DFT results

* beta-InSe in P6$_{3}$/mmc, #194, 2D form, 1-layer slab: HSE06@PBE calculated minimum direct band gap 2.362 eV; vs experimental value: bulk InSe (P63/mmc): band gap 1.28 eV
* orthorhombic Ga$_{3}$AsSb$_{2}$(010) surface in Imm2, #44, thickness t = 12.9 Å: PET-OMAD-S (machine-learned potential) E$_{surf}$ 0.51 J/m2